Simulation summary

| Compound | Symmetry | System | Method | Remark | Result | observed |
|---|---|---|---|---|---|---|
| Pb₄CdSTe₄ | R3̄m | - | DFT (PBEsol) | doubtful | ⟨ε∞⟩ 25.69; κl,avg (300 K) 0.975 W m⁻¹ K⁻¹; in-plane (⊥ c) lattice thermal conductivity at 300 K 0.925 W m⁻¹ K⁻¹; κL,c(300 K) 1.074 W m⁻¹ K⁻¹; direction-averaged lattice contribution to the thermal conductivity at 300 K with every element isotopically pure 0.976 W m⁻¹ K⁻¹; n∞ (orientational average) 5.068 | - |
| In₂GaNSb₂ | P3m1 | biaxial ε∥ = +3%, (112̄0) plane | HSE06 hybrid DFT | - | calculated electronic band gap 0.0 eV | - |
| KAlBiH | P3m1 | - | r²SCANh | - | volume 26 Å³/atom | - |
| Sr2CoZnO2Se2 | P3m1 | - | DFT (PBEsol) | not the ground state | softest optical mode frequency at q = 0 (negative if unstable) 57.69 1/cm | - |
| AuCu | Pm3̄m | - | vdW-DF-cx | - | volume 14 Å³/atom | AuCu (P4/mmm): volume 14.39 Å³/atom (diffraction) |
| Sc₄Zr₂In₂ON | I4/mmm | - | HSE06 hybrid DFT | - | volume 18 Å³/atom | - |
| NaH2N | P-421m | -0.5% biaxial strain in the (001) plane | HSE06+D3 | - | calculated smallest valence-to-conduction band gap at the same k-point 4.072 eV; elastic strain energy 0.133 meV per atom; avg. in-plane stress (+ = tension) -0.280 GPa | - |
| NbMoB2 | Amm2 | - | r2SCAN meta-GGA | - | ρ(300 K) 14 μΩ·cm | - |
| Al₃BN₂P₂ | P4̄m2 | biaxial ε∥ = +0.8%, (001) plane | HISS | - | calculated electronic band gap 1.6 eV | - |
| orthorhombic-II HfO₂ | - | uniaxial strain ε = -2% along [010] | r2SCAN meta-GGA | without LO-TO splitting | maximum zone-center phonon frequency (no LO-TO splitting) 712 1/cm | unstrained HfO2 (P21/c): highest zone-centre phonon 773 cm⁻¹ (Raman scattering) |
| Fe₃Co₂ | Fmmm | - | HSE06 hybrid DFT | - | total magnetic moment per atom 2.5 μ_B/atom | - |
| LaRu₂SiAs | I4mm | - | DFT (PBEsol) | - | softest optical mode frequency at q = 0 (negative if unstable) 118.4 1/cm; basal-plane resistivity due to electron-phonon scattering at 300 K 35.39 μΩ·cm; phonon contribution to the c-axis resistivity at 300 K 11.83 μΩ·cm; λ 0.303; electronic mean free path at T = 300 K 7.902 nm | - |
| CuO | P4₂/mmc | uniaxial strain ε = -2.4% along [100] | TM | - | average DOS within approximately ±0.2 eV of the Fermi level 0.568 states/eV per atom; avg. Fermi velocity vF 2.926 10⁵ m/s; elastic strain energy 3.629 meV per atom; uniaxial stress σ (positive in tension) -3.667 GPa | - |
| Li₃NbS₃Te | R3m | biaxial ε∥ = +2%, (0001) plane | r2SCAN meta-GGA | - | a 9.208 Å; lattice parameter c 9.826 Å; theoretical density 2.330 g/cm³; average nearest-neighbor distance 2.389 Å; shortest bond length from Te to its first coordination sphere 2.618 Å; d_max from Te to its first coordination shell 2.946 Å | - |
| TeSe₃O₁₂ | P2 | sheared by +4.5% between the [001] and [010] axes | RS-DDH+SOC | - | calculated electronic band gap 3.4 eV | - |
| FrRb₃I₄ | Cmmm | - | DFT (PBEsol) | without LO-TO splitting | maximum zone-center phonon frequency (no LO-TO splitting) 80 1/cm | - |
| In₂AlP₃ | P3̄m1 | biaxial ε∥ = -1%, (0001) plane | r2SCAN meta-GGA | - | average DOS within approximately ±0.2 eV of the Fermi level 0.438 states/eV per atom; ħω_p (directional average) 5.190 eV; basal-plane Drude plasma energy ħω_p 5.172 eV; Drude ħω_p (c-axis component) 5.225 eV; ⟨ρλ⟩ (orientational average) 13.19 10⁻¹⁶ Ω m²; ρλ perpendicular to the c-axis 12.91 10⁻¹⁶ Ω m² | - |
| NiCu₂Sn₂ | P6̄m2 | - | PET-OMat-S (machine-learned potential) | - | volume 17 Å³/atom | - |
| Ni₂CuAl | Pmmm | - | HSE06 hybrid DFT | - | volume 11 Å³/atom | - |
| Y3NiLi2Al3 | P-62m | - | DFT (PBEsol) | - | softest optical mode frequency at q = 0 (negative if unstable) 109.0 1/cm | - |
| Ag4Au2TaNbSe8 | P-4m2 | - | mTASK | doubtful | conduction-band effective mass 1.83 m0 | - |
| GaB2P3 | P3m1 | - | DFT (PBEsol) | without LO-TO splitting | maximum zone-center phonon frequency (no LO-TO splitting) 752 1/cm | - |
| Sc₂TiAl | Fm3̄m | - | r2SCAN meta-GGA | doubtful | volume 21 Å³/atom | - |
| InGa₃Sb₂As₂ | Pmm2 | - | DFT (PBEsol) | - | volume 27 Å³/atom | - |
| Cd2Zn2SeTe3 | P3m1 | - | r²SCAN+rVV10 | - | conduction-band effective mass 0.11 m0 | - |
| ilmenite-type MgGeO3 | R-3 | +3% biaxial strain in the (10-10) plane, other dimensions held | rigid-ion Morse (force field) | - | softest optical mode frequency at q = 0 (negative if unstable) 171.9 1/cm | - |
| TiIrCoIn | F4̄3m | constrained to the ScIrCoIn lattice | DFT (PBEsol) | - | total magnetic moment per atom 0.3 μ_B/atom | - |
| BaLuO₆Br | P312 | at a pressure of 3 GPa | r2SCAN meta-GGA | - | softest optical mode frequency at q = 0 (negative if unstable) -38.61 1/cm; ⟨ε∞⟩ 3.606; n∞ (orientational average) 1.899 | - |
| AgAu₂Cu₅ | Cmmm | - | PET-MAD-S 1.6 (machine-learned potential) | - | vt (polycrystal) 1.900 km/s; Debye temperature derived from elastic moduli 264.8 K | - |
| InSb2O4Br | P4/mmm | - | MACE-MPA-0 (machine-learned potential) | - | bulk elastic modulus 70 GPa | - |
| chalcopyrite MgSiN₂ | - | - | MS0 | - | formation energy from the elements -1.2 eV atom⁻¹ | - |
| Ba₂MgCu | R3m | - | HSE06 hybrid DFT | - | softest optical mode frequency at q = 0 (negative if unstable) 40.70 1/cm | - |